We ran rigid-ion Morse (force field) on MgZnTi2O6 (R3) (+0.5% biaxial strain in the (0001) plane) and found that its volume is 10.5 Å³ per atom.
We ran BLYP on tetragonal Cu2CdWO4 (I4mm, tetragonal) (pressure: 8 GPa) and found that its volume is 12.9 Å³ per atom.
We ran GGA-PBE on Co23B3C3 (R3m) and found that its volume is 9.6 Å³ per atom.
We ran PET-MAD-S 1.6 (machine-learned potential) on gray antimony (Sb) and found that its volume is 31.7 Å³ per atom. Experiment gives it a volume of 30.20 Å³/atom (diffraction).
We ran PET-MAD-S 1.6+D3(BJ) (machine-learned potential) on pyrite-type silica (pressure: 8 GPa) and found that its volume is 7.1 Å³ per atom. When SiO2 (P3221) at ambient pressure is measured, the volume is 12.56 Å³/atom (298 K, diffraction).
When tetragonal InAgO (P4/mmm, tetragonal) is calculated with GGA-PBEsol, the volume is 17.0 Å³ per atom.
We ran GGA-PBEsol on tetragonal BaAl2HfO6 (P4/mmm, tetragonal) (pressure: 1.5 GPa) and found that its volume is 10.2 Å³ per atom.
We ran SevenNet-l3i5 (machine-learned potential) on orthorhombic Fe3CoPt3Ni5 (Pmm2, orthorhombic) and found that its volume is 12.5 Å³ per atom.